FeBr2 in P-3m1 / PBE+D3 (remark: D3 may have made this false; in its own antiferromagnetic order) / net moment 0.00 μB per atom [observed: saturation moment per atom = 1.416 μB (in a saturating field, 4.2 K, magnetization above the metamagnetic transition at 3.15 T)]
C15 LaRu2 in Fd-3m / rev-vdW-DF2 / net moment 0.00 μB per atom
B₃Ca₄GdO₁₀ in Cm / HSE06+D3 (remark: in its own antiferromagnetic order) / net moment 0.00 μB per atom
L12 AlNi₃ / HSEsol / net moment 0.31 μB per atom [observed: saturation moment per atom = 0.0575 μB (L12)]
L12 TaRh3 in Pm-3m / MS2 / net moment 0.00 μB per atom
MnPS3 in C2/m / revTPSS (remark: it relaxed far from the starting structure; in its own antiferromagnetic order) / net moment 0.00 μB per atom
BFe₁₄Y₂ in P4₂/mnm / HSEsol / net moment 2.11 μB per atom [observed: saturation moment per atom = 1.79 μB]
spessartine garnet Al₂Mn₃O₁₂Si₃ / r²SCAN+D3 (remark: D3 may have made this false; in its own antiferromagnetic order) / net moment 0.00 μB per atom
orthorhombic EuMnO₃ / revPBE / net moment 0.60 μB per atom
A15 IrTi₃ / DFT (r2SCAN) / net moment 0.09 μB per atom
pyrite-type NiSe₂ in Pa3̄ / r²SCAN+D3 (remark: in its own antiferromagnetic order) / net moment 0.00 μB per atom
ScCo2 in Fd-3m / PBE+D3 / net moment 0.54 μB per atom
CrAs in Pnma / HSEsol (remark: in its own antiferromagnetic order) / net moment 0.00 μB per atom [observed: CrAs (zincblende, F-43m): saturation moment per atom = 1.5 μB (film, 300 K, epitaxial on GaAs(001), field in plane, SQUID magnetometry)]
orthorhombic bixbyite Mn₂O₃ / HSE06+D3 (remark: in its own antiferromagnetic order) / net moment 0.00 μB per atom
K2Mn(SO4)2·2H2O in P-1 / r²SCAN+rVV10 (remark: in its own antiferromagnetic order) / net moment 0.00 μB per atom
L10 AlTi / rev-vdW-DF2 / net moment 0.00 μB per atom
Co₃V in P6₃/mmc / BEEF-vdW / net moment 0.46 μB per atom
orthorhombic MnO₃Tb / DFT-PBEsol (remark: in its own antiferromagnetic order; 4f moments left out) / net moment 0.00 μB per atom
CoFe₂Ga in F4̄3m / hybrid DFT (HSE06) (remark: in its own antiferromagnetic order) / net moment 0.00 μB per atom [observed: CoFe2Ga (L2_1, Fm-3m): saturation moment per atom = 1.27 μB]
Cr₅Ge₃ in I4/mcm / SCAN (remark: in its own antiferromagnetic order) / net moment 0.00 μB per atom
1T-CrTe₂ in P3̄m1 / vdW-DF3-opt2 / net moment 0.81 μB per atom [observed: saturation moment per atom = 0.7 μB (magnetisation)]
C14 YOs2 in P63/mmc / vdW-DF2 / net moment 0.00 μB per atom
NiO₄S in Cmcm / optB88-vdW (remark: in its own antiferromagnetic order) / net moment 0.00 μB per atom
cubic Laves phase Al₂Ce / revPBE / net moment 0.32 μB per atom